DFT results

Crystal, Symmetry, Case, Theory, Remark, Result, expt.
iron diantimonide, Pnnm, "(010) facet, 6.4 Å film", SevenNet-0 (machine-learned potential), -, γ_surf 0.92 J m⁻², -
PtPd₂, I4/mmm, "neutral vacant Pt site (Vac(Pt)), 27-atom cell, Pt-rich", PET-OMat-S (machine-learned potential), -, E_f 1.19 eV, -
Mg₃Zn₂O₅, Immm, "(010) facet, 4.2 Å film", DFT-PBEsol, -, ionization energy 5.22 eV, -
LaRuSi, P4/nmm, "substitutional Ni impurity at the Ru site (Ni(Ru)), 1 in 8", DFT-PBEsol, -, lattice parameter a 4.163 angstrom; c lattice constant 7.097 angstrom; average distance from the dopant site to its 4 nearest neighbors 2.403 angstrom; volume change per atom -1.165 %, -
Cd2Zn2Te3Se, R3m, -, DFT (LDA), -, c44 17.26 GPa; highest phonon frequency at q = 0 for the cell used in the calculation 199.9 cm-1; VRH Poisson's ratio 0.334; isotropic aggregate VP 3.581 km/s; transverse wave speed cT in a polycrystalline solid 1.789 km/s; Debye temperature (elastic) 195.5 K, -
NbSi7C8, P3m1, "Ga substituting for Si (site 6 of 7), 14.3% Ga", RPBE, -, electronic DOS in a window of about ±0.4 eV centered on the Fermi energy 0.155 states/eV per atom, -
GaB₂As₃, Cmc2₁, "(110) facet, 5.4 Å film", DFT-PBEsol, -, γ_surf 0.96 J m⁻², -
Ta₂PdS₆, C2/m, "two-dimensional structure, 2 layers", DFT-PBE, -, computed band gap Eg 0.00 eV, "Ta2PdS6 (C2/m): band gap = 0.82 eV (nanostructure, 3 layers)"
B1 scandium nitride, -, "(001) facet, 20.3 Å film", LAK, -, computed minimum direct energy gap 0.475 eV, "bulk ScN (rock-salt, Fm-3m): smallest direct gap = 2.1 eV"
Co4Pt2TiNiAl8, Imm2, -, vdW-DF-C09, -, electronic DOS in a window of about ±0.4 eV centered on the Fermi energy 0.530 states/eV per atom; energy relative to the composition-weighted average of Co₂PtNiAl₄ and Co₂PtTiAl₄ in their Amm2 forms 1.708 meV per atom, -
Hf₂WTiO₈, Cmmm, "substitutional Ta impurity at the Hf site (Ta(Hf)), 1 in 4", DFT (LDA), -, lattice parameter a 6.646 angstrom; b-axis length 6.743 angstrom; c lattice constant 6.079 angstrom; volume change per atom -0.516 %, -
PbTi3O8, Cmmm, "neutral O vacancy (next to 1 O, 1 Pb and 2 Ti), 24-atom cell", DFT-PBEsol, -, "avg. 1NN radial relaxation around the defect (+ outward, − inward) -0.181 angstrom; maximum displacement of a host atom from its unrelaxed position 0.840 angstrom", -
GaP, -, "(0001) film, about 13 Å thick", revPBE, -, electron work function 4.29 eV, -
InSb₂Se₄Br, C2/m, "two-dimensional structure, 1 layer", DFT (LDA), -, computed band gap Eg 1.17 eV, bulk InSb2Se4Br (C2/m): band gap = 1.35 eV (UV-vis diffuse reflectance)
EuTiO3, Pm-3m, -, SevenNet-l3i5 (machine-learned potential), -, V/N 12.2 Å³/atom, volume = 11.91 Å³/atom (diffraction)
IrO2, P42/mnm, "P substituting for O, 1 in 16", DFT-r2SCAN, doubtful: it includes the strain energy of another functional's geometry, energy of substitution 2.36 eV, -
Al₃AsP₂O₁₂, C2, -, DFT-PBEsol, -, crystal density 2.822 g/cm³; avg. NN distance rNN 1.619 angstrom; lattice parameter a 8.729 angstrom; b-axis length 4.969 angstrom; c lattice constant 11.12 angstrom; conventional unit cell angle β 90.14 °, -
Bi₂InSbS₆, Cm, -, HSE06@PBE, -, computed band gap Eg 1.66 eV, -
PbFCl, Pmmn, "substitutional Se impurity at the F site (Se(F)), under -2% of biaxial strain in the (100) plane, 1 in 8", r2SCAN+rVV10, -, net spin magnetisation per cell 1 Bohr magnetons; highest spin moment of any atom 0.419 Bohr magnetons, -
Y2AlSnSi2, P-1, -, MACE-MPA-0 (machine-learned potential), -, V/N 21.1 Å³/atom, -
SnGe₂SeTe₂, P3m1, "substitutional Ga impurity at the Ge site (Ga(Ge)) (3-fold site), 1 in 8", PW91, doubtful, computed maximum gap around the Fermi energy 0.220 eV, -
zircon thorium germanate, -, "(110) facet, 12.8 Å film", rVV10, -, ionization energy 7.17 eV, -
IrPtSi₂, Pmn2₁, "substitutional Bi impurity at the Si site (Bi(Si)) (site 1 of 2), 1 in 16", DFT-PBE, -, lattice parameter a 3.634 angstrom; b-axis length 5.511 angstrom; c lattice constant 6.133 angstrom; average distance from the dopant site to its 8 nearest neighbors 2.784 angstrom; volume change per atom 3.168 %, -
Li₄Zn₂SiGeO₈, Pm, -, DFT-PBEsol, -, highest phonon frequency at q = 0 for the cell used in the calculation 878.1 cm-1, -
Fe₂Co, Fmmm, "(001) facet, 12.1 Å film", MEAM (force field), -, γ_surf 2.41 J m⁻², -
Sn₄TeS₃Se₄, P3m1, "two-dimensional structure, 2 layers", r2SCAN+D3(BJ), -, cleaving energy 0.31 J m⁻², -
D022 NbPd3, I4/mmm, "(100) surface, 7.9 Å film", DFT-PBE, -, electronic DOS in a window of about ±0.2 eV centered on the Fermi energy 0.940 states/eV per atom, -
SnSi₅, P3m1, "(11-20) facet, 6.0 Å film, hydrogen-capped", revPBE, -, ionization energy 4.76 eV, -
selenium, P3₁21, "neutral H interstitial defect (Hᵢ), 27-atom cell", PBE+D3(BJ), -, maximum displacement of a host atom from its unrelaxed position 0.391 angstrom, -
beta-germanium nitride, -, "neutral Ge interstitial (Geᵢ), 28-atom cell", DFT-PBE, -, computed maximum gap around the Fermi energy 2.200 eV; computed HOMO-LUMO gap 0.000 eV, -
aluminum chloride, C2/m, -, PET-OMat-S+D3(BJ) (machine-learned potential), -, V/N 22.3 Å³/atom, volume = 22.09 Å³/atom (diffraction)
Sr₂TiZrO₆, P4/mcc, -, DFT-PBEsol, -, V/N 12.8 Å³/atom, -